Calculated properties

* PbB2GeO6 [R-3]: r²SCAN lattice constant a 4.800 Å, lattice constant c 16.59 Å, density 5.981 g/cm³, mean distance to the nearest neighbour 1.547 Å
* BSi2As [I-42d], at p = 4.5 GPa: HSE lattice constant a 5.016 Å, lattice constant c 9.906 Å, density 3.781 g/cm³, mean distance to the nearest neighbour 2.087 Å, shortest distance from As to its first shell of neighbours 2.360 Å, longest distance from As to its first shell of neighbours 2.360 Å
* ThSe2Cl2 [C2/m]: r²SCAN+D3(BJ) lattice constant a 6.944 Å, lattice constant b 13.35 Å, lattice constant c 6.835 Å, density 5.170 g/cm³, mean distance to the nearest neighbour 2.614 Å, β of the conventional cell 110.9 °
* NbW4Mo [C2/m]: r²SCAN lattice constant a 9.547 Å, lattice constant b 4.508 Å, lattice constant c 5.504 Å, density 15.84 g/cm³, mean distance to the nearest neighbour 2.747 Å, β of the conventional cell 125.1 °
* tribarium tungstate [C2/m]: r²SCAN lattice constant a 10.53 Å, lattice constant b 6.110 Å, lattice constant c 6.317 Å, density 6.779 g/cm³, mean distance to the nearest neighbour 2.149 Å, β of the conventional cell 123.5 °
* NaPbIrH6 [P3m1]: r²SCAN lattice constant a 4.957 Å, lattice constant c 4.982 Å, density 6.710 g/cm³, mean distance to the nearest neighbour 1.848 Å
* CsRb3S2 [P-4m2]: HSE lattice constant a 5.577 Å, lattice constant c 7.887 Å, density 3.069 g/cm³, mean distance to the nearest neighbour 3.405 Å
* A15 Ta3Au [Pm-3n]: r²SCAN lattice constant a 5.210 Å, density 17.37 g/cm³, mean distance to the nearest neighbour 2.682 Å [measured: a = 5.224 Å (A15)]
* GaAl4PSb4 [R3m], ε_biax = +2% in the (0001) plane: r²SCAN lattice constant a 4.350 Å, lattice constant c 51.78 Å, density 4.085 g/cm³, mean distance to the nearest neighbour 2.599 Å, shortest distance from P to its first shell of neighbours 2.378 Å, longest distance from P to its first shell of neighbours 2.589 Å
* Ti6SeO5 [P-62m], ε_biax = +2% in the (10-10) plane: r²SCAN lattice constant a 5.061 Å, lattice constant c 5.953 Å, density 5.524 g/cm³, mean distance to the nearest neighbour 2.206 Å, shortest distance from O to its first shell of neighbours 2.167 Å, longest distance from O to its first shell of neighbours 2.387 Å
* Ba3B2Ti3O12 [P-62m], +1.6% biaxial strain in the (0001) plane: r²SCAN lattice constant a 8.940 Å, lattice constant c 3.767 Å, density 4.899 g/cm³, mean distance to the nearest neighbour 1.817 Å, shortest distance from Ba to its first shell of neighbours 2.758 Å, longest distance from Ba to its first shell of neighbours 3.299 Å [measured: unstrained Ba3B2Ti3O12 (P-62m): a = 8.738, c = 3.942 Å (diffraction)]
* Y2O [Fddd]: r²SCAN lattice constant a 6.715 Å, lattice constant b 6.720 Å, lattice constant c 10.72 Å, density 5.323 g/cm³, mean distance to the nearest neighbour 2.383 Å, mean distance from Y to its 3 nearest neighbours 2.418 Å
* In2GaAlP3Sb [Cm], ε_biax = -2% in the (001) plane: HSE lattice constant a 8.124 Å, lattice constant b 8.053 Å, lattice constant c 5.986 Å, density 4.588 g/cm³, mean distance to the nearest neighbour 2.457 Å, shortest distance from Al to its first shell of neighbours 2.390 Å
* BaSr3Mg2As4 [Cm]: r²SCAN lattice constant a 16.71 Å, lattice constant b 4.467 Å, lattice constant c 8.010 Å, density 4.157 g/cm³, mean distance to the nearest neighbour 2.869 Å, β of the conventional cell 90.72 °
* beta-gallium oxide [C2/m], ε_biax = +1.5% in the (010) plane: r²SCAN lattice constant a 12.47 Å, lattice constant b 3.022 Å, lattice constant c 5.915 Å, density 5.753 g/cm³, mean distance to the nearest neighbour 1.880 Å, shortest distance from O to its first shell of neighbours 1.847 Å [measured: Ga2O3 (beta (monoclinic), C2/m): a = 12.214, b = 3.037, c = 5.798 Å (on the paper's own axes); unstrained Ga2O3 (β, C2/m): density 5.94 g/cm³]
* brownmillerite-type Sr2In2O5, uniaxially strained by -0.8% along [100]: r²SCAN lattice constant a 15.73 Å, lattice constant b 6.085 Å, lattice constant c 5.850 Å, density 5.750 g/cm³, mean distance to the nearest neighbour 2.163 Å, shortest distance from O to its first shell of neighbours 2.024 Å [measured: Sr2In2O5 (Ima2): a = 15.84, b = 6.049, c = 5.81 Å (diffraction, on the paper's own axes)]
* TiMoGeC3 [P3m1], ε_biax = -1.6% in the (0001) plane: r²SCAN lattice constant a 3.291 Å, lattice constant c 15.91 Å, density 5.617 g/cm³, mean distance to the nearest neighbour 1.992 Å, shortest distance from Ge to its first shell of neighbours 1.990 Å, longest distance from Ge to its first shell of neighbours 2.074 Å
* Ba5SSe4 [Immm], uniaxially strained by +0.8% along [010]: r²SCAN lattice constant a 4.661 Å, lattice constant b 6.660 Å, lattice constant c 23.32 Å, density 4.746 g/cm³, mean distance to the nearest neighbour 3.283 Å, shortest distance from S to its first shell of neighbours 3.238 Å
* K2InBiIBr5 [P1]: GGA-PBEsol lattice constant a 7.880 Å, lattice constant b 8.057 Å, lattice constant c 8.266 Å, density 3.974 g/cm³, mean distance to the nearest neighbour 2.988 Å
* ScInN2 [R-3m], at p = 10 GPa: r²SCAN lattice constant a 3.218 Å, lattice constant c 15.43 Å, density 6.758 g/cm³, mean distance to the nearest neighbour 2.244 Å, shortest distance from In to its first shell of neighbours 2.293 Å, longest distance from In to its first shell of neighbours 2.293 Å
* Cd4Zn2Se2Te3S [P1]: HSE lattice constant a 7.092 Å, lattice constant b 7.527 Å, lattice constant c 7.530 Å, density 5.472 g/cm³, mean distance to the nearest neighbour 2.542 Å, shortest distance from Zn to its first shell of neighbours 2.371 Å
* Cs2AuCl [Cmcm], ε_biax = +2.4% in the (001) plane: HSE lattice constant a 5.150 Å, lattice constant b 28.18 Å, lattice constant c 4.946 Å, density 4.611 g/cm³, mean distance to the nearest neighbour 3.401 Å, shortest distance from Cs to its first shell of neighbours 3.525 Å
* Ca5VO6 [C2/m], -1% uniaxial strain along [010]: HSE (remark: not the ground state) lattice constant a 5.783 Å, lattice constant b 9.895 Å, lattice constant c 5.774 Å, density 3.701 g/cm³, mean distance to the nearest neighbour 2.303 Å, shortest distance from V to its first shell of neighbours 2.275 Å
* Sr2Fe2OS2Cl2 [I4/mmm], uniaxially strained by -1% along [001]: r²SCAN lattice constant a 4.243 Å, lattice constant c 19.22 Å, density 4.202 g/cm³, mean distance to the nearest neighbour 2.567 Å, shortest distance from S to its first shell of neighbours 2.663 Å, longest distance from S to its first shell of neighbours 2.663 Å